PBE predicts that BaMgGa in Pnma has a net magnetization of 0.00 μB per atom.

r2SCAN gives La2MgAl2 in P4/mbm a volume of 28.3 Å³ per atom.

HSE06 gives BaCuSe2 in P4/nmm a calculated bandgap of 0.00 eV.

r2SCAN gives Mn2NiZnSb in P-6m2 a crystallographic density Dx of 7.29 g/cm3, an energy above the convex hull of competing phases of 45 meV atom⁻¹, a cohesive energy per atom of 3.25 eV/atom and a DOS(EF) of 0.36 per eV per atom.

HSE06 gives rhombohedral perovskite PrAlO3 a volume of 10.7 Å³ per atom. Experiment gives it a volume of 10.78 Å³/atom (diffraction).

r2SCAN+rVV10 gives BiAs2Te3I3 in P31m a formation energy of -0.22 eV/atom.

HSE06 with spin-orbit coupling gives KAuS in Cmcm a calculated bandgap of 2.83 eV.

r2SCAN gives LaNi3B2 in P6/mmm a rigidity modulus of 60 GPa and a tensile modulus of 161 GPa.

r2SCAN+rVV10 predicts that LiCaAs in P63/mmc has a volume of 20.4 Å³ per atom.

PBE predicts that Li5Si2 in R-3m has a formation energy of -0.28 eV/atom.

r2SCAN gives K2PdSe2 in Immm a r2SCAN electronic dielectric constant of 5.87.

r2SCAN gives WIr2 in Cmcm a formation energy of -0.34 eV/atom.

r2SCAN+rVV10 predicts that KBiFe2O5 in P4/mmm has a crystallographic density Dx of 6.37 g/cm3, an energy above the convex hull of competing phases of 2 meV atom⁻¹ and a cohesive energy per atom of 4.73 eV/atom.

evGW0 gives Al2B2P2O11 in C2 a calculated bandgap of 9.82 eV.

HSE06 predicts that InS in Pnnm has a calculated min. direct gap of 2.54 eV. In experiments on it, the smallest direct gap is 2.58 eV (orthorhombic, single crystal, 10 K, optical absorption).

r2SCAN+D4 gives B4H4S6 in P-1 a formation energy of -0.26 eV/atom.

r2SCAN gives Cs2NaCo(CN)6 in Fm-3m a net magnetization of 0.00 μB per atom.

an optimally tuned hybrid (PBE-based) gives Rb3LaBr6 in R3 a tuned fraction of short-range exact exchange of 52.2 % and a spread Ω of the Wannier function used in the optimal tuning of 1.79 Å².

the Hubbard-I limit (on PBEsol, with multiplets scaled to measurement) gives Eu2BrClF2 in P4mm a valence of the f ion in the Hubbard-I limit of 2.

r2SCANh gives Hg2Si2O5 in C2 a formation energy of -2.11 eV/atom.

r2SCAN gives Na2MnBi2 in Ibam a crystallographic density Dx of 5.56 g/cm3, an energy above the convex hull of competing phases of 157 meV atom⁻¹, a cohesive energy per atom of 2.20 eV/atom and a DOS(EF) of 0.37 per eV per atom.

r2SCAN gives UO3 in Pnma a formation energy of -3.23 eV/atom. As measured, UO3 (phase not stated) has a formation enthalpy of -1230.7 kJ/mol (298 K).

HSE06 gives Ba3Ho2O6 in Cmcm a volume of 18.5 Å³ per atom.

r2SCAN predicts that Zr6FeIn2 in P-62m has a formation energy of -0.24 eV/atom.